Calculations on ZnPb4Se2Te3 (I-4m2) (fixed ZnHg4Se2Te3 cell) with DFT (PBEsol) yield a softest optical mode frequency at q = 0 (negative if unstable) of -68.98 cm^-1.
When ZrB2 (P6/mmm) is measured, the formation enthalpy is -76.7 kcal/mol, or -1.11 eV/atom (reference value adopted for thermochemical estimates). With MACE-MPA-0 (machine-learned potential), we obtain for AlB2-type ZrB2 (P6/mmm) a formation enthalpy of -1.00 eV/atom.
Calculations on MnCr3Al2B4 (Cm) with PET-OMat-S (machine-learned potential) yield a K_0 of 218 GPa.
Calculations on Y2Ni2In (Immm) with DFT (r2SCAN) yield a softest optical mode frequency at q = 0 (negative if unstable) of 103.5 cm^-1.
With hybrid DFT (HSE06), we obtain for P2OSeS (P1) (on the lattice of As2OSeS) (remark: without LO-TO splitting) a highest phonon wavenumber at q = 0 (without LO–TO splitting) of 904 cm^-1.
Calculations on TaTi2Ru3 (P4/mmm) with DFT (r2SCAN) yield a softest optical mode frequency at q = 0 (negative if unstable) of 95.90 cm^-1.
With DFT (r2SCAN), we obtain for PtSe (R3m) a unit-cell parameter a of 10.59 angstrom, a c of 3.571 angstrom, a theoretical density of 11.82 g/cm3, a mean distance to the closest neighbouring atom of 2.475 angstrom, a shortest Se–neighbor distance in the first coordination shell of 2.475 angstrom and a maximum first-shell Se–neighbour separation r_max of 2.651 angstrom.
With SOGGA, we obtain for HfAlSi (Fdd2) a DOS within ~0.2 eV of E_F of 0.721 states/eV per atom.
In the lab, TiAl2 (Cmmm) shows a volume of 16.09 Å³/atom (diffraction). Calculations on h-TiAl2 with PET-OMat-S (machine-learned potential) yield a cell volume per atom of 15.9 Å³/atom.
With DFT (r2SCAN), we obtain for CdSe (Fm-3m) (+2.4% biaxial strain in the (110) plane, other dimensions held) a DOS within ~0.2 eV of E_F of 0.151 states/eV per atom, an average band velocity magnitude at E_F of 2.964 10⁵ m/s, an E_strained − E_unstrained of 12.43 meV atom⁻¹ and an avg. in-plane stress (+ = tension) of 3.409 GPa.
Calculations on K2NiF4-type Ba2ZrO4 (under an applied pressure of 6 GPa) with SOGGA yield a static dielectric constant κ of 35.6.
With hybrid DFT (HSE06), we obtain for Zr2VTa (R-3m) (remark: not the ground state; doubtful: the cells may be in different spin or electronic states, so their differences needn't come from the stated change) a cell volume per atom of 20.5 Å³/atom.
With DFT-LDA, we obtain for V2Ru (P-3m1) a DOS within ~0.2 eV of E_F of 0.585 states/eV per atom.
Calculations on CaCoMnGe2 (I-4m2) with mBEEF yield a DOS within ~0.2 eV of E_F of 0.691 states/eV per atom and an electron spin polarization in an energy window around E_F of -24.18 %.
With RPA@r2SCAN, we obtain for Pd2PtAg (P4/mmm) a formation enthalpy of -0.04 eV/atom.
With r2SCAN50, we obtain for YAgOS (R-3m) a cell volume per atom of 17.2 Å³/atom.
Calculations on Pt3Cu (P6_3/mmc) with WC yield a DOS within ~0.2 eV of E_F of 0.935 states/eV per atom.
Calculations on YGaAl2N4 (Pmm2) (uniaxial [010] strain of +1.2%) with DD-r2SCANH yield a computed lowest direct bandgap of 4.173 eV.
With DFT (r2SCAN), we obtain for ZnCd3SSe2Te (Cm) a formation enthalpy of -0.72 eV/atom.
Calculations on Cd6SeS3Te2 (C2) with DFT (r2SCAN) (remark: without LO-TO splitting) yield a highest phonon wavenumber at q = 0 (without LO–TO splitting) of 266 cm^-1.
Calculations on InGaSe2 (R3m) with DFT-LDA yield a formation enthalpy of -0.51 eV/atom.
With DFT (r2SCAN), we obtain for RuPt3 (I4/mmm) (fixed RuIr3 cell) a resistivity–mean free path product in the basal plane of 4.796 10⁻¹⁶ Ω m² and a ρλ figure of merit for c-axis transport of 8.695 10⁻¹⁶ Ω m².
With WC, we obtain for LaYO3 (P2_1/m) (remark: doubtful: it includes the strain energy of another functional's geometry) a total energy with respect to the Pnma structure of 63.44 meV atom⁻¹.
Calculations on TiSe (Pnma) with TPSS yield a DOS within ~0.4 eV of E_F of 0.621 states/eV per atom.
Calculations on La3N2Se (C2/m) with DFT (PBEsol) yield a DOS within ~0.4 eV of E_F of 0.246 states/eV per atom and a highest Γ-point phonon frequency of the simulation cell of 370.4 cm^-1.
Calculations on double perovskite Ba2HoSbO6 with DFT (r2SCAN) (remark: not the ground state) yield a magnetization M of 0.40 μB per atom.
Calculations on Mg2CdZn3Te6 (P3m1) ((0001)-plane biaxial strain: +2.4%) with DFT (PBEsol) yield an E_strained − E_unstrained of 8.321 meV atom⁻¹ and an avg. in-plane stress (+ = tension) of 1.761 GPa.
Calculations on MgVN2 (R-3m) with WC yield a DOS within ~0.2 eV of E_F of 0.610 states/eV per atom and an average band velocity magnitude at E_F of 2.832 10⁵ m/s.
Calculations on Pt5ZnSe (P4/mmm) with DFT (PBEsol) yield a DOS within ~0.2 eV of E_F of 0.391 states/eV per atom, a Hill-averaged shear modulus G_H of 54.66 GPa, a VRH-averaged elastic modulus E of 149.8 GPa, an elastic tensor component C11 of 262.1 GPa, an elastic tensor component C12 of 198.5 GPa and an elastic tensor component C13 of 157.8 GPa.
Calculations on tetragonal BaO2 (I4/mmm) with GW (G0W0 from HSE06) yield a computed bandgap of 4.47 eV.
With DFT (PBEsol), we obtain for Fr2Rb2Cu3AgTe4 (Cm) a formation enthalpy of -0.53 eV/atom.
Calculations on La2YF3Br6 (C2/m) with PET-MAD-S 1.6+D3(BJ) (machine-learned potential) (remark: doubtful: it relaxed to a cell whose proportions differ from the given one's by over 8%) yield a Hill-averaged shear modulus G_H of 12.37 GPa, a VRH-averaged elastic modulus E of 30.96 GPa, a highest Γ-point phonon frequency of the simulation cell of 462.1 cm^-1 and an isotropic Poisson ratio (VRH) of 0.251.